At the HSE06 level, cubic germanium monotelluride shows a bulk modulus K at the HSE06 level of 55 GPa, an elastic shear modulus μ at the HSE06 level of 48 GPa and an elastic modulus E at the HSE06 level of 111 GPa. Experimentally, GeTe (R3m) has a bulk modulus of 49.9 GPa, a shear modulus of 23.4 GPa (ultrasonic pulse-echo time of flight) and a Young's modulus of 50.9 GPa (resonant ultrasound spectroscopy at room temperature).

At the HSE06 level, FeTi2O5 (iron dititanate) (Cmcm) shows a bulk modulus K at the HSE06 level of 190 GPa, an elastic shear modulus μ at the HSE06 level of 68 GPa and an elastic modulus E at the HSE06 level of 182 GPa.

At the HSE06 level, MgBe2H6 (Ibam) shows a bulk modulus K at the HSE06 level of 19 GPa, an elastic shear modulus μ at the HSE06 level of 11 GPa and an elastic modulus E at the HSE06 level of 28 GPa.

According to HSE06, BaC2O6Zn (R-3) has a bulk modulus K at the HSE06 level of 80 GPa, an elastic shear modulus μ at the HSE06 level of 26 GPa and an elastic modulus E at the HSE06 level of 70 GPa.